Benchmark for Na2PtC2 (P-3m1)

Lattice constant a: calculated: PBE 4.566 Å; PBEsol 4.504 Å; r2SCAN 4.481 Å | experiment: 4.503 Å (powder)
Highest zone-center phonon (calculated without LO-TO splitting): calculated: r2SCAN 1854 cm⁻¹; r2SCAN+rVV10 1858 cm⁻¹ | experiment: 1845 cm⁻¹ (powder, Raman)
Lattice constant c: calculated: r2SCAN 5.185 Å; PBEsol 5.17 Å; PBE 5.205 Å | experiment: 5.205 Å (powder)